Simulation summary

Q: What does r2SCAN give for the Si_C defect (site 3 of 3) in AlRuTi5C3 (R3m) (1 out of 12)?
A: The DOS within ~0.4 eV of EF is 0.456 states/eV per atom.

Task: estimate the MS1 result for In3Au5 (Cmcm).
Answer: DOS within ~0.4 eV of EF 0.309 states/eV per atom

Q: What does PBEsol give for Mg substituting for Ti in α-Ti (P63/mmc) (1 in 36)?
A: The DOS within ~0.4 eV of EF is 1.255 states/eV per atom.

Task: estimate the LDA result for Cs2TaBr6 (Fm-3m).
Answer: DOS within ~0.4 eV of EF 0.778 states/eV per atom

Task: estimate the HSE06 result for Sn substituting for Ga (4-fold site) in Sr2Au4AgGa3 (C222) (1 in 9).
Answer: DOS within ~0.4 eV of EF 0.362 states/eV per atom

Q: What does LDA give for the Zn_Si defect in Pd2NpSi2 (I4/mmm) (1 out of 10) (remark: not the ground state)?
A: The DOS within ~0.4 eV of EF is 1.775 states/eV per atom, the near-EF spin polarization is 62.55 %, the total spin magnetic moment of the cell is 19.1 μ_B and the largest on-site spin moment is 3.422 μ_B.

Q: What does rVV10 give for the Ti_Hf defect in Hf2Be17 (R-3m) (1 out of 4)?
A: The DOS within ~0.4 eV of EF is 0.168 states/eV per atom.

Q: What does optPBE-vdW give for F substituting for O in La9Al3O2 (P-3m1) (1 in 4)?
A: The DOS within ~0.4 eV of EF is 1.016 states/eV per atom.

Q: What does r2SCAN give for ZnV2O4 (I41/amd)?
A: The DOS within ~0.4 eV of EF is 0.455 states/eV per atom and the largest on-site spin moment is 1.553 μ_B.
As measured, it has an ordered moment of 0.65 μB (for V, 1.8 K, neutron powder diffraction).

Task: estimate the LDA result for Zr4Cu3AuAlGa3 (R3m).
Answer: DOS within ~0.4 eV of EF 0.221 states/eV per atom

Task: estimate the vdW-DF-cx result for L12 Pt3Ti (Pm-3m).
Answer: DOS within ~0.4 eV of EF 0.722 states/eV per atom

Task: estimate the HSE06 result for the Cl_Te defect in 1T-platinum ditelluride (1 out of 18).
Answer: DOS within ~0.4 eV of EF 0.298 states/eV per atom

Task: estimate the LDA result for Al6Fe (Cmcm).
Answer: DOS within ~0.4 eV of EF 0.342 states/eV per atom

Task: estimate the r2SCAN+rVV10 result for orthorhombic Al6Mn.
Answer: DOS within ~0.4 eV of EF 0.316 states/eV per atom

Q: What does TM give for the Va_Al (q = 0) defect (next to 8 Al and 4 Ta) in Al4TaTi (I-4m2) (periodic cell with 24 atoms)?
A: The DOS within ~0.4 eV of EF is 0.481 states/eV per atom.

Q: What does PBEsol give for the Ni_Pd defect in B2 AlPd (Pm-3m) (1 out of 16)?
A: The DOS within ~0.4 eV of EF is 0.343 states/eV per atom.

Task: estimate the HSE06 result for the La_Sr defect in AlPd2Sr (R-3m) (1 out of 8).
Answer: DOS within ~0.4 eV of EF 0.386 states/eV per atom

Q: What does r2SCAN give for GaTa4GeC2 (Amm2)?
A: The DOS within ~0.4 eV of EF is 0.368 states/eV per atom.

Q: What does r2SCAN give for the Si_Ge defect (site 2 of 2) in Rh2CaBaGe2 (P4mm) (1 out of 8)?
A: The DOS within ~0.4 eV of EF is 0.481 states/eV per atom.

Task: estimate the PBEsol result for Mo8Rh4Al3Ni (I4/mmm).
Answer: DOS within ~0.4 eV of EF 0.696 states/eV per atom, G_Hill 107.1 GPa, E_VRH 279.6 GPa, ω_max(Γ) of the simulation cell 383.0 cm⁻¹, energy relative to the composition-weighted average of Mo2RhAl and Mo2RhNi in their P4/mmm forms -2.898 meV atom⁻¹ and VRH Poisson's ratio 0.305

Task: estimate the LDA result for a neutral Ru-on-Al antisite (8-fold site) in Ru3CoNi2Al6 (I4/mmm) (24-atom cell).
Answer: DOS within ~0.4 eV of EF 0.534 states/eV per atom, near-EF spin polarization -1.57 %, total spin magnetic moment of the cell 0.758 μ_B and largest on-site spin moment 0.427 μ_B

Q: What does r2SCAN give for the Te_Se defect in InPd5Se (P4/mmm) (1 out of 4)?
A: The DOS within ~0.4 eV of EF is 0.399 states/eV per atom.

Q: What does HSE06 give for CuNiYSi2 (I-4m2)?
A: The DOS within ~0.4 eV of EF is 0.294 states/eV per atom.

Q: What does HSE06 give for a neutral S interstitial in Zr2S3 (P-31c) (40-atom cell)?
A: The DOS within ~0.4 eV of EF is 0.326 states/eV per atom.

Task: estimate the r2SCAN+SOC result for a neutral W vacancy (site 1 of 2) in W2Mo3AlN6 (P3m1) (48-atom cell).
Answer: DOS within ~0.4 eV of EF 0.456 states/eV per atom

Q: What does PBEsol give for the Rh_i (q = 0) defect in RhIr2RuLa6 (R3) (periodic cell with 30 atoms)?
A: The DOS within ~0.4 eV of EF is 0.529 states/eV per atom.

Q: What does r2SCAN give for PtCo3V2 (Cmmm)?
A: The DOS within ~0.4 eV of EF is 0.999 states/eV per atom.

Task: estimate the optB86b-vdW result for W3TaS4Se4 (Cm).
Answer: DOS within ~0.4 eV of EF 0.278 states/eV per atom

Q: What does HSE06 give for Al substituting for Zn in Sr4Zn (Pm-3m) (1 in 8)?
A: The DOS within ~0.4 eV of EF is 1.119 states/eV per atom.

Q: What does PBEsol give for Al3NiTa2 (R-3m)?
A: The DOS within ~0.4 eV of EF is 0.560 states/eV per atom.

Task: estimate the PBEsol result for the Zn_Pt defect in Pd3PtP (C2/m) (1 out of 6).
Answer: DOS within ~0.4 eV of EF 0.425 states/eV per atom

Q: What does PBEsol give for the Zr_Hf defect in TaTiHf2N (P4/mmm) (1 out of 12)?
A: The DOS within ~0.4 eV of EF is 0.754 states/eV per atom.